Simulation summary

rhombohedral Li2Mg2NP (space group #160) by PBEsol => volume 13.8 Å³ per atom
trigonal GeSi5 (space group #156) by GFN1-xTB (tight binding) => volume 22.3 Å³ per atom
tetragonal tin copper oxide Sn2CuO3 (space group #129) by rev-vdW-DF2 => volume 16.8 Å³ per atom
tetragonal magnesium zinc oxide Mg4ZnO5 (space group #87) by rigid-ion Morse (force field) => volume 9.4 Å³ per atom
rhombohedral bismuth selenide (space group #166) by PBE+D3(BJ) => volume 28.2 Å³ per atom [measured: volume = 28.38 Å³/atom (diffraction)]
orthorhombic diplatinum silicide (Pt2Si) (space group #62) by PBEsol => volume 14.5 Å³ per atom [measured: Pt2Si (I4/mmm): volume = 15.49 Å³/atom (diffraction)]
monoclinic barium lanthanum niobium oxide Ba2LaNbO6 (space group #12), biaxially strained by -0.75% in the (010) plane by PET-OMat-S (machine-learned potential) => volume 16.5 Å³ per atom [measured: unstrained Ba2LaNbO6 (C2/m): volume = 15.61 Å³/atom (300 K, diffraction)]
rhombohedral scandium indium oxide ScInO3 (space group #161) by PBEsol => volume 12.1 Å³ per atom